HoTe3 (Cmcm): theory against experiment

### Volume
| source | value | notes |
|---|---|---|
| r2SCAN+D3 | 29.5 Å³/atom | calculated |
| r2SCAN+rVV10 | 29.58 Å³/atom | calculated |
| r2SCAN+D4 | 29.82 Å³/atom | calculated |
| vdW-DF3-opt2 | 29.4 Å³/atom | calculated |
| experiment | 29.07 Å³/atom | 300 K, diffraction |